crystal & space group & case & experimental value & theory & remark & volume [Å³ per atom] \\
\hline
Mn$_{4}$Al$_{2}$InGa & No. 123 & superlattice, 2/2 stacking & - & r²SCAN & doubtful & 15.0 \\
AgGa$_{3}$AsPSe$_{2}$ & No. 25 & superlattice, 1/1 stacking & - & PBEsol & - & 22.8 \\
BiSbO$_{4}$ & No. 88 & - & BiSbO4 (C2/c): volume = 12.86 Å³/atom (293 K, diffraction) & TM & - & 13.6 \\
Ir2In3 & P-3m1 & - & - & r²SCAN & - & 19.4 \\
TaSeS & No. 160 & superlattice, 1/1 stacking & - & LDA & - & 19.4 \\
HfZrTi$_{2}$N$_{4}$ & No. 10 & - & - & PET-MAD-S 1.6 (machine-learned potential) & - & 10.7 \\
Sc$_{2}$NiPd & No. 123 & superlattice, 1/1 stacking & - & PBEsol & - & 16.4 \\
LaFeGe & No. 129 & - & - & r2SCAN+rVV10 & - & 20.2 \\
NbVC$_{2}$ & No. 123 & superlattice, 1/1 stacking & - & MS2 & - & 10.2 \\
C15 ZrMn$_{2}$ & - & - & - & LDA & doubtful & 13.4 \\
zinc-blende GaBi & - & - & - & r²SCAN & - & 32.0 \\
LaBr$_{2}$I & No. 11 & - & - & r²SCAN & - & 34.3 \\